DFT results

[WC] CuPS₃ [C2/m], C2/m atomic arrangement with 43% mixed pairs (remark: doubtful: it includes the strain energy of another functional's geometry): E_form = 0.0 eV/atom
[DFT (r2SCAN)] scheelite calcium tungsten oxide: E_form = -2.9 eV/atom [measured: formation enthalpy = -1645.2 kJ/mol (single crystal, 298 K)]
[DFT (LDA)] HgLi₂SiS₂Se₂ [Ama2] (remark: doubtful: it includes the strain energy of another functional's geometry): E_form = -0.8 eV/atom
[DFT (LDA)] TaLu₂LaO₇ [Cmcm] (remark: doubtful: it includes the strain energy of another functional's geometry): E_form = -3.7 eV/atom
[DFT (r2SCAN)] TiCaSeO₆ [P3̄1c]: E_form = -2.3 eV/atom
[RPA@r2SCAN] germanium(IV) sulfide [P6₃/mmc]: E_form = 0.0 eV/atom [measured: GeS2 (P21/c): formation enthalpy = -125 kJ/mol (at 298 K, by fluorine bomb calorimetry)]
[MACE-MPA-0 (machine-learned potential)] Mn₃MoS₄ [P4̄3m]: E_form = -0.5 eV/atom
[PET-OMat-S (machine-learned potential)] Al₂Ag₂Co [Imm2]: E_form = -0.1 eV/atom
[DFT (r2SCAN)] ordered In₀.₅Ga₀.₂₅Al₀.₂₅O [I4̄]: E_form = -1.9 eV/atom
[DFT-PBEsol] Pd₄La₂P₃ [I4̄m2]: E_form = -1.2 eV/atom
[DFT (LDA)] Zn₂PdY₃ [P4/mmm] (remark: doubtful: it includes the strain energy of another functional's geometry): E_form = -0.5 eV/atom
[PET-OMat-S (machine-learned potential)] ordered Hf₀.₂₅Zr₀.₇₅P [P3m1]: E_form = -1.4 eV/atom
[SOGGA] CdSnPb₂Te₄ [C2/m] (remark: doubtful: it includes the strain energy of another functional's geometry): E_form = -0.3 eV/atom
[DFT (r2SCAN)] NbHfSiGe [P2₁/m]: E_form = -0.6 eV/atom
[DFT (r2SCAN)] VInCd₂As₄ [I4̄]: E_form = -0.2 eV/atom
[DFT-PBEsol] Zn7S2Se2Te3 [R3m]: E_form = -0.5 eV/atom